- wurtzite CdSe, uniaxial [1-100] strain of -1.2%: MACE-MPA-0+D3(BJ) (machine-learned potential) average volume per atom 28.9 Å^3/atom [experiment: unstrained CdSe (P63mc): volume = 28.05 Å³/atom (diffraction)]
- TaZrK<sub>2</sub>N<sub>6</sub> [Fm-3m]: hybrid DFT (HSE06) average volume per atom 15.1 Å^3/atom
- Al<sub>2</sub>Ru [I4/mmm], uniaxial [001] strain of -0.5%: DFT (r2SCAN) average volume per atom 13.7 Å^3/atom
- Sn<sub>2</sub>Pt<sub>4</sub>MgSr [R-3m], uniaxial [0001] strain of +1%: DFT (r2SCAN) average volume per atom 20.3 Å^3/atom
- In2BSbAs2 [Imm2], -1% uniaxial strain along [100]: DFT (r2SCAN) average volume per atom 24.8 Å^3/atom
- GaInPt<sub>4</sub>Hf<sub>4</sub>Sb<sub>2</sub> [I-4]: PET-OMat-S (machine-learned potential) average volume per atom 21.2 Å^3/atom
- Zn<sub>4</sub>AuLi<sub>3</sub>Pd<sub>4</sub>Ba<sub>4</sub> [R3m]: DFT-PBEsol average volume per atom 23.5 Å^3/atom
- CuCsBr<sub>2</sub> [P4/nmm]: PBEsol+D3(BJ) average volume per atom 28.5 Å^3/atom
- AgBiF4 [Pmn21]: DFT-PBEsol average volume per atom 14.2 Å^3/atom
- HgMg3S2Te2 [R3m]: MACE-MPA-0 (machine-learned potential) average volume per atom 29.4 Å^3/atom
- Zn<sub>2</sub>SnPbS<sub>4</sub> [R3m]: SevenNet-l3i5 (machine-learned potential) (remark: doubtful: it relaxed to a cell whose proportions differ from the given one's by over 8%) average volume per atom 25.0 Å^3/atom
- GeSn<sub>3</sub>S<sub>7</sub>Se [R3m]: MACE-MPA-0 (machine-learned potential) average volume per atom 23.3 Å^3/atom
- ZnCd<sub>2</sub>Se<sub>2</sub>Te [I-4m2]: AM05 average volume per atom 28.0 Å^3/atom
- CrPt7 [I4/mmm], +3% uniaxial strain along [001]: SevenNet-l3i5 (machine-learned potential) average volume per atom 15.6 Å^3/atom
- Hg<sub>4</sub>Au<sub>3</sub>AgS<sub>4</sub> [P-1], biaxially strained by +1.5% in the (100) plane: DFT-PBEsol average volume per atom 24.0 Å^3/atom
- IrRhZnAl [P4222]: PET-OMAD-S (machine-learned potential) average volume per atom 13.2 Å^3/atom
- ZnCu<sub>2</sub>SiS<sub>4</sub> [Pmn2<sub>1</sub>], uniaxial [001] strain of +0.75%: hybrid DFT (HSE06) average volume per atom 18.3 Å^3/atom [experiment: unstrained ZnCu2SiS4 (Pmn21): volume = 18.26 Å³/atom (296 K, diffraction)]
- Mg<sub>3</sub>TeSe<sub>2</sub> [Immm], biaxially strained by +2% in the (010) plane: OFR2 average volume per atom 22.4 Å^3/atom
- MoCu [R-3m]: DFT-PBEsol average volume per atom 13.6 Å^3/atom
- CeOI2 [R3m]: SevenNet-l3i5+D3(BJ) (machine-learned potential) average volume per atom 27.3 Å^3/atom
- Co<sub>2</sub>IrRu<sub>3</sub>Nb<sub>2</sub> [Pmm2]: PET-OMAD-S (machine-learned potential) average volume per atom 13.5 Å^3/atom
- BeHgPbSe4 [Ama2]: MACE-MPA-0 (machine-learned potential) average volume per atom 27.9 Å^3/atom
- Sb4Te3 [R-3m], -4.5% uniaxial strain along [11-20]: LDA+SOC (remark: doubtful: it relaxed to a cell whose proportions differ from the given one's by over 8%) average volume per atom 29.9 Å^3/atom
- Ni<sub>5</sub>CoO<sub>8</sub> [F-43m], biaxially strained by +2% in the (111) plane: DFT-PBEsol (remark: doubtful) average volume per atom 9.4 Å^3/atom
- ordered NaSi<sub>0.75</sub>Ge<sub>0.25</sub> [Pmm2], biaxially strained by -1% in the (010) plane: PET-OMAD-S (machine-learned potential) average volume per atom 23.2 Å^3/atom
- FeNaK<sub>2</sub>Br<sub>6</sub> [Fm-3m]: mBEEF (remark: not the ground state) average volume per atom 31.3 Å^3/atom
- CuCd<sub>7</sub> [Fmmm]: hybrid DFT (HSE06) (remark: doubtful: it relaxed to a cell whose proportions differ from the given one's by over 8%) average volume per atom 21.1 Å^3/atom
- Al<sub>2</sub>Sr<sub>3</sub>Ge<sub>2</sub> [Immm]: DFT (r2SCAN) average volume per atom 28.3 Å^3/atom
- Sb<sub>2</sub>AsTe [C2/m]: CHGNet 0.3.0 (machine-learned potential) (remark: doubtful: it relaxed to a cell whose proportions differ from the given one's by over 8%) average volume per atom 29.4 Å^3/atom
- AgPd5Cd2 [I4/mmm]: SevenNet-l3i5 (machine-learned potential) average volume per atom 16.7 Å^3/atom
- NiPt [Pmmn], uniaxial [001] strain of -2%: CHGNet 0.3.0 (machine-learned potential) average volume per atom 13.3 Å^3/atom
- Ni [R-3m]: DFT-PBEsol average volume per atom 10.4 Å^3/atom [experiment: Ni (Fm-3m): volume = 10.94 Å³/atom (diffraction)]